Simulation summary

Compound	Space group	Theory	Largest local moment [μB]	J_s [T]	Unsigned degree of spin polarisation at E_F [%]	Energetic preference for ferromagnetism over the lowest-lying alternative ordering [meV per magnetic atom]	measured
CrNiAs	F-43m, no. 216	r2SCAN	3.06	0.81	88	136	CrNiAs (P-62m): ordered moment 1.25 μB (powder, for Cr, neutron diffraction), saturation moment per atom 0.3713 μB (powder, 4.2 K, SQUID magnetometry)